First-principles data

## O2 Si1 (P6$_2$22)
DFT-HSE06 results
computed direct gap E$_g$,dir: 7.715 eV
experiment: O2 Si1 (P42/mnm): optical gap 8.75 eV (single crystal, 290 K, optical absorption threshold)

## Ga2 S1 Se1 (P6$_3$mc), +1% uniaxial strain along [1-100]
SevenNet-l3i5+D3(BJ) (machine-learned potential) results
cell volume per atom: 23.2 Å³/atom

## γ-InSe (R3m), +2% uniaxial strain along [0001]
PBE+D3(BJ) results
strain-induced change in total energy: 1.013 meV atom⁻¹
applied uniaxial stress (σ > 0 for tension): 0.533 GPa

## In4 La3 Sc1 (I4mm)
DFT-PBE results
E$_{form}$: -0.45 eV atom⁻¹